Computed values

r²SCAN gives TaPd9Ga2 (space group I4/mmm) (I4/mmm order with 56% unlike pairs) a density of states within about 0.4 eV of the Fermi level of 0.421 states/eV per atom and an energy relative to the P4/mmm order of 6.677 meV/atom. Measurements on NiSb2O6 (P42/mnm) find an ordered moment of 1.6 μB (for Ni, 1.5 K, neutron powder diffraction). r²SCAN gives NiSb2O6 (space group Cmmm) a density of states within about 0.4 eV of the Fermi level of 0.109 states/eV per atom, a spin polarisation near the Fermi level of -56.37 % and a largest spin moment on one atom of 1.689 μB. r²SCAN predicts that Ti9Mn3CN2 (space group P-3m1) has a density of states within about 0.4 eV of the Fermi level of 0.731 states/eV per atom, a spin polarisation near the Fermi level of -29.71 % and a largest spin moment on one atom of 3.953 μB. MS1 predicts that InB6N4As3 (space group Imm2) (ε_biax = -0.8% in the (010) plane) has a density of states within about 0.4 eV of the Fermi level of 0.052 states/eV per atom. HISS+SOC gives TaRu2Al2Ge (space group I4/mmm) a density of states within about 0.4 eV of the Fermi level of 0.259 states/eV per atom. r²SCAN+D3(BJ) gives HfZr3STe7 (space group P3m1) (ε_biax = +1.6% in the (0001) plane) a density of states within about 0.4 eV of the Fermi level of 0.228 states/eV per atom, an energy relative to the unstrained cell of 4.555 meV/atom and a mean in-plane stress, positive in tension of 1.517 GPa. HSE06 gives Ta2TiNb12 (space group I4/m) (uniaxial strain ε = -2.25% along [001]) a density of states within about 0.4 eV of the Fermi level of 1.171 states/eV per atom, an energy relative to the unstrained cell of 3.705 meV/atom and a uniaxial stress, positive in tension of -3.097 GPa. SCAN gives Sr4WSnO8 (space group P4/mmm) a density of states within about 0.4 eV of the Fermi level of 0.184 states/eV per atom. HSE06 predicts that AuNi4Cu4In3 (space group P3m1) (at 3 GPa) has a density of states within about 0.4 eV of the Fermi level of 0.323 states/eV per atom. PBEsol gives Sc2Hf2Pd9Pt3 (space group I4/mmm) a density of states within about 0.4 eV of the Fermi level of 0.488 states/eV per atom. rev-vdW-DF2 predicts that HfScZn4 (space group P63mc) has a density of states within about 0.4 eV of the Fermi level of 0.894 states/eV per atom. PBEsol gives NiSe2 (space group Pa-3) a density of states within about 0.4 eV of the Fermi level of 0.599 states/eV per atom, a shear modulus (Hill average) of 49.01 GPa, a Young's modulus (Hill average) of 128.0 GPa, an elastic constant C11 of 181.2 GPa, an elastic constant C12 of 74.49 GPa and an elastic constant C44 of 46.31 GPa.